First-principles data

CoIr2NiSi4 [Pm]
functional: MACE-MPA-0 (machine-learned potential)
isotropic shear modulus μ (Hill approximation): 87.16 GPa
polycrystalline Young's modulus (Hill): 226.1 GPa
isotropic Poisson ratio (VRH): 0.297
longitudinal wave velocity of the polycrystalline aggregate: 5.608 km s⁻¹
polycrystalline shear wave velocity: 3.014 km s⁻¹
Debye characteristic temperature from elastic data: 422.9 K

NbP (niobium phosphide) [Fm-3m, #225]
functional: revPBE
remark: doubtful
DOS near EF (about ±0.2 eV): 0.765 states/eV per atom
Fermi-surface average of vF: 6.546 10⁵ m/s

Fe7Ni [C2/m], +1.6% uniaxial strain along [100]
functional: DFT-PBE
DOS near EF (about ±0.2 eV): 0.874 states/eV per atom
spin polarisation in the vicinity of the Fermi level: -4.24 %
largest local magnetic moment (spin contribution): 2.526 Bohr magnetons
energy relative to the unstrained structure: 2.057 meV per atom
σ_uniaxial (tensile > 0): 3.812 GPa

Sr-Mg-Bi compound SrMg2Bi2 [P-3m1, #164]
functional: GW (G₀W₀@PBE)
theoretical smallest direct gap: 0.979 eV

wurtzite BeO [P63mc]
functional: AM05
mh* (harmonic average over directions): 1.036 m0

Nb2O5 (niobium oxide) [P2_1/m, #11], [100] axis strained uniaxially by -2.4%
functional: PET-OMAD-S+D3(BJ) (machine-learned potential)
energy relative to the unstrained structure: 3.166 meV per atom
σ_uniaxial (tensile > 0): -3.293 GPa

Mo4SSe7 [P3m1], +0.8% biaxial strain in the (0001) plane
functional: optB88-vdW
mh* (harmonic average over directions): 0.992 m0

K-Co-In compound KCo2In9 [P6/mmm, #191], under 1 GPa
functional: PET-MAD-S 1.6 (machine-learned potential)
cell volume per atom: 23.0 Å³ per atom
lab value: KCo2In9 (P6/mmm) at ambient pressure: volume 23.63 Å³/atom (293 K, diffraction)

ordered In0.5Ga0.5Se [P4/mmm, #123]
functional: DFT (r2SCAN)
incompressibility: 62 GPa

ordered Pd2Ge0.75Si0.25 [P-6m2, #187]
functional: MACE-MPA-0 (machine-learned potential)
remark: without LO-TO splitting
maximum zone-center phonon frequency (no LO-TO splitting): 253 cm-1

ordered W0.5Mo0.5O3, free-standing 2D crystal
functional: HSEsol
theoretical smallest direct gap: 3.535 eV

As1 Ca6 N2 Sb1 [Fm-3m, #225], (110) plane strained biaxially by +2.4%
functional: HSE06@PBE
theoretical smallest direct gap: 1.501 eV

Ag2S (silver sulfide) [Cmcm, #63], (001) in-plane biaxial strain of -1.5%, no out-of-plane cell relaxation
functional: RPBE
theoretical smallest direct gap: 1.309 eV
lab value: unstrained Ag2S (monoclinic phase I (distorted anti-PbCl2 type), P21/c): band gap 0.9 eV (synchrotron IR transmission)

rock-salt NiO
functional: LDA (VWN)
remark: not the ground state
DOS near EF (about ±0.2 eV): 0.955 states/eV per atom
Fermi-surface average of vF: 4.115 10⁵ m/s
largest local magnetic moment (spin contribution): 0.000 Bohr magnetons
lab value: ordered moment 2 μB (for Ni, bulk)

CrB [Pnma]
functional: MACE-MPA-0 (machine-learned potential)
cell volume per atom: 8.4 Å³ per atom
lab value: CrB (Cmcm): volume 8.50 Å³/atom (diffraction)

TiWO5 [I4mm], at 6 GPa
functional: DFT-PBE
cell volume per atom: 17.0 Å³ per atom

Mn-Fe-Ni compound MnFeNi2 [Pmm2, #25]
functional: DFT-PBEsol
distance from Fe to its farthest first-shell neighbor: 2.496 Å

NaInI2O6 [Pc], -0.75% biaxial strain in the (001) plane
functional: DFT-PBEsol
cell volume per atom: 21.3 Å³ per atom

ZrWC2 (zirconium tungsten carbide) [P-6m2, #187], (0001) plane strained biaxially by +2%
functional: DFT (r2SCAN)
min. optical phonon freq. at Γ (imag. as negative): 129.0 cm-1

β-NaS [P6_3/mmc, #194], (11-20) plane strained biaxially by -1.5%
functional: PBE+D3
energy relative to the unstrained structure: 1.843 meV per atom
mean in-plane normal stress in the tension-positive convention: -0.781 GPa

LiAgFe2O4 (lithium silver iron oxide) [Imma, #74]
functional: PBE+U
cell volume per atom: 10.9 Å³ per atom

ordered Si0.5Sn0.5 [R3m, #160]
functional: rVV10
theoretical band gap: 0.00 eV

Ge1 O2 [P4_12_12, #92]
functional: PET-MAD-S 1.6 (machine-learned potential)
incompressibility: 19 GPa
lab value: Ge1 O2 (rutile type, P42/mnm): bulk modulus 250 GPa

ordered Hf0.75Zr0.25O2 [Pmm2, #25], (100) plane strained biaxially by -2.4%
functional: MACE-MPA-0 (machine-learned potential)
cell volume per atom: 11.1 Å³ per atom